formula & space group & system & functional & remark & result & experiment \\
\hline
CuPt-ordered InGaP2 & R3m & - & PBEsol & - & theoretical electronic band gap 0.46 eV & band gap = 1.8 eV (CuPt-ordered, 298 K, approximate, spontaneously ordered sample) \\
fcc Ir & #225 & P = 5 GPa & r2SCAN & - & density of electronic states g(E) within roughly 0.2 eV on either side of the Fermi level 0.884 states/eV per atom; mean Fermi speed 8.124 10⁵ m/s; T_m 2561 K & Ir (Fm-3m) at ambient pressure: melting point = 2716 K (secondary reference point) \\
ordered Mg0.75Zn0.25O & #166 & uniaxial strain ∥ [11-20]: +1%, transverse dimensions constant & PBE & - & mean nearest-neighbour distance 2.130 Å; shortest bond length from Zn to its first coordination sphere 2.161 Å; maximum first-shell Zn–neighbour separation r_max 2.174 Å & - \\
ZnSiN2 & #160 & +1.6% (0001) biaxial strain & LDA & - & softest optical mode frequency at q = 0 (negative if unstable) 169.6 cm-1 & - \\
SnSi3CGe3 & #8 & +1% (100) biaxial strain & PBEsol & - & maximum first-shell Sn–neighbour separation r_max 2.311 Å; strain component in the direction normal to (100) -0.380 % & - \\
SrSi2-type BaSi2 & - & - & PET-OMat-S (machine-learned potential) & - & Voigt–Reuss–Hill shear modulus 22.91 GPa; Hill-averaged Young's modulus 59.70 GPa; C11 71.08 GPa; C12 40.26 GPa; C44 29.88 GPa; Poisson's ratio from the Hill-averaged bulk and shear moduli 0.303 & - \\
ordered Mg0.5Hg0.5Se & #186 & - & PET-MAD-S 1.6 (machine-learned potential) & without LO-TO splitting & highest optical phonon frequency at Γ 311 cm-1 & - \\
CoNiAl & #8 & - & PBE & - & density of electronic states g(E) within roughly 0.2 eV on either side of the Fermi level 0.910 states/eV per atom; spin polarisation near the Fermi level -34.68 %; largest local magnetic moment (spin contribution) 0.671 μB & - \\
AgFeMnO4 & #74 & - & PET-OMat-S (machine-learned potential) & not the ground state & softest optical mode frequency at q = 0 (negative if unstable) 84.55 cm-1 & - \\
CrTi6C4Al & #187 & -0.5% (0001) biaxial strain & PBEsol & - & net spin moment 0.18 μB/atom & - \\
Sn3Ge3N8 & C2 & - & PET-MAD-S 1.6 (machine-learned potential) & - & ΔH_f 0.07 eV atom⁻¹ & - \\
YScInAlO6 & R3 & +3% uniaxial strain along [1-100] & PBE & - & lattice constant c 14.19 Å; ρ 5.062 g/cm3; mean nearest-neighbour distance 2.024 Å; shortest bond length from O to its first coordination sphere 1.932 Å; maximum first-shell O–neighbour separation r_max 2.438 Å; ⟨ε_⊥⟩ -1.019 % & - \\